Calculated properties

| Crystal | Symmetry | Case | Method | B0 [GPa] | experimental value |
|---|---|---|---|---|---|
| TiO2 | C2 | - | r²SCAN | 128 | TiO2 (rutile, P42/mnm): bulk modulus = 211.5 GPa (adiabatic) |
| TiPdPb | Pnma | - | GGA-PBEsol | 118 | - |
| CsRbIr2Ta2O12 | Imm2 | - | r²SCAN | 119 | - |
| KSi3As3 | Pmn2_1 | - | r²SCAN+rVV10 | 31 | - |
| Pb2MnTiO6 | I4mm | - | r²SCAN+U | 102 | - |
| BiCuOSe | P4/nmm | - | r²SCAN | 86 | bulk modulus = 83 GPa (powder, synchrotron XRD in diamond anvil cell) |
| K2GaAlSn4 | P21 | - | r²SCAN | 38 | - |
| LaInTe | P4/nmm | - | r²SCAN+rVV10 | 51 | - |
| La2W3O12 | C2/c | - | r²SCAN+U | 63 | bulk modulus = 63.4 GPa (powder, diamond-anvil-cell XRD to 6 GPa) |
| Fe5O6 | P2_1/c | - | r²SCAN+U | 178 | - |
| Bi3As | R-3m | - | r²SCAN+rVV10 | 38 | - |
| CsBi3Ge2As6O24 | P-3 | - | r²SCAN | 117 | - |
| SiB4O8 | Pba2 | - | r²SCAN | 195 | - |
| Ac4SbS3 | C2/m | - | r²SCAN | 68 | - |
| Ba3AgHgSb3 | P-6 | - | r²SCAN | 35 | - |
| ScBO3 | R32 | - | r²SCAN | 175 | ScBO3 (R-3c): bulk modulus = 166 GPa (synchrotron powder XRD in a diamond anvil cell at room temperature) |
| InRhS3 | I41/amd | - | r²SCAN | 78 | - |
| HgGeTe | P3m1 | - | r²SCAN+rVV10 | 24 | - |
| AlVO2(OH)2 | C2/m | - | r²SCAN+rVV10 | 130 | - |
| HfTa3O6 | R-3 | - | r²SCAN | 158 | - |
| La2ZnSiO6 | P-1 | - | GGA-PBEsol | 75 | - |
| Ti5BeSb3 | P6_3/mcm | non-spin-polarized | r²SCAN+rVV10 | 130 | - |
| CeHf7O16 | C2 | - | r²SCAN | 157 | - |
| Hg3V2O6 | C2/m | - | r²SCAN | 38 | - |
| Ba3CaAlO4(AsO4) | Pc | - | r²SCAN | 75 | - |
| CdPtTe2Cl2 | P-3m1 | - | r²SCAN+rVV10 | 29 | - |
| Cd2PCl | I-42d | - | r²SCAN | 38 | - |
| RaCu2SnTe4 | P3_121 | - | r²SCAN+rVV10 | 35 | - |
| ZrPo3 | P2_1/m | - | r²SCAN+rVV10 | 35 | - |
| MgGa2GeSb4 | I-4 | - | r²SCAN | 48 | - |
| InGaSe3 | R3m | - | r²SCAN+rVV10 | 37 | - |
| Rb3Cu5Se5 | P4/nmm | - | r²SCAN+rVV10 | 34 | - |